First-principles data

Compound & Space group & Case & Functional & Remark & Theoretical smallest direct gap [eV] & experiment \\
\hline
NaNbO3 & R3m, no. 160 & [1-100]–[11-20] shear strain: +6.75% & HSE06@PBE & doubtful: the cells may differ in a second way, such as a distortion that only some of them made, so their differences needn't come from the stated change & 4.799 & unstrained NaNbO3 (Pbcm): smallest direct gap 4.45 eV (295 K, spectroscopic ellipsometry) \\